Computed values

According to OFR2, CaCuBi in P4/nmm has a near-Fermi-level density of states (DOS, window half-width ≈ 0.2 eV) of 0.122 states/eV per atom.
At the PET-OMat-S (machine-learned potential) level, LaRu3B2 in P6/mmm shows a formation energy from the elements of -0.39 eV per atom.
At the r²SCAN+rVV10 level, TaMo3S4Te4 in Pm shows a calculated band gap of 0.00 eV.
At the TASK level, lanthanum iron oxide in Imma shows a highest spin moment of any atom of 4.114 μB. As measured, LaFeO3 (orthorhombic perovskite, Pnma) has an ordered moment of 4.6 μB (for Fe).
At the HSE06+D3(BJ) level, C2I4O2Pt2 in C2/c ((010) plane strained biaxially by -1.6%) (remark: doubtful) shows an electron effective mass m* of 1.91 m₀.
According to DFT-PBEsol, MnFe5Ga4 in P4/mmm has a lowest zone-centre optic mode frequency (negative when imaginary) of 91.29 1/cm.
According to HSE12s, BaCuN in C2/c has a calculated band gap of 0.68 eV.
According to DFT-PBEsol, Ni2SiGe in Fm-3m (remark: without LO-TO splitting) has a highest optical phonon frequency at Γ of 229 1/cm.